Computed values

We ran PBE+D3(BJ) on a substitutional chlorine impurity at the selenium site (Cl_Se) in rhombohedral Al2MgS2Se2 (space group R-3m) (-2.4% biaxial strain in the (0001) plane (indexed on the ordered cell), 1 in 8) and found that its lattice constant a is 3.694 Å, its lattice constant c is 37.96 Å, its mean distance from the doped site to its 3 nearest neighbours is 2.630 Å and its change in volume per atom is 0.417 %. We ran r2SCAN on the (001) surface of Ta2TiC3 (space group Immm) (4.7 Å film) and found that its work function is 4.13 eV. When a substitutional aluminum impurity at the cadmium site (Al_Cd) (12-fold site) in cubic Cd13K (space group Fm-3c) (1-in-26 replacement) is calculated with RPBE (remark: doubtful: it includes the strain energy of another functional's geometry), the substitution energy is 0.05 eV. When Sb2Ga2YN5 (space group I-4m2) is calculated with r2SCAN+SOC, the density of states within about 0.4 eV of the Fermi level is 0.284 states/eV per atom. When a freestanding sheet of 1T-SnSSe (4 layers thick) is calculated with PBE+D3, the calculated band gap is 0.36 eV. Experiment gives SnSSe (alloy, P-3m1) a band gap of 1.59 eV (nanostructure, diffuse reflectance). When a sheet of MoSTe (space group R3m) (2 layers) is calculated with PBE+D3(BJ) (remark: doubtful), the ionization energy is 3.38 eV. We ran PBEsol on tetragonal InScN2 (space group P4/mmm) (remark: doubtful) and found that its hole mass (harmonic mean over directions) is 0.519 m_e. We ran r2SCAN on a (110) film of CdSe (about 8 Å thick, with Te for the outermost Se) and found that its density of states within about 0.2 eV of the Fermi level is 0.227 states/eV per atom. When the (100) surface of VNbS4 (space group Cmmm) (12.3 Å film) is calculated with PBEsol, the surface energy is 0.52 J/m2. We ran HSE06 on tetragonal WIn2O6 (001) (space group P42/mnm) (4.8 Å thick layer) and found that its electron affinity is 3.71 eV. When a freestanding sheet of skippenite (Bi2Se2Te) (2 layers thick) is calculated with r2SCAN, the ionization energy is 5.71 eV. When cubic BaSnO3 (space group Pm-3m) is calculated with PBE0@PBE, the calculated band gap is 3.29 eV. As measured, it has a band gap of 2.99 eV (cubic perovskite, single crystal, 297 K, indirect, optical transmission). When the (11-20) surface of Ga3PAsSb (space group P3m1) (4.1 Å film) is calculated with PBE, the electron affinity is 3.79 eV. When tetragonal TaZr2C2N (001) (space group I4/mmm) (13.7 Å thick layer) is calculated with r2SCAN, the surface energy is 1.78 J/m2. We ran SCAN on B substituting for Si (site 4 of 11) in Ge3Si11 (space group Imm2) (9.09% B) and found that its calculated gap between filled and empty levels is 0.000 eV. When monoclinic Ti5C2N3 (100) (space group C2/m) (13.4 Å thick layer) is calculated with optB88-vdW (remark: doubtful: it includes the strain energy of another functional's geometry), the surface energy is 2.18 J/m2.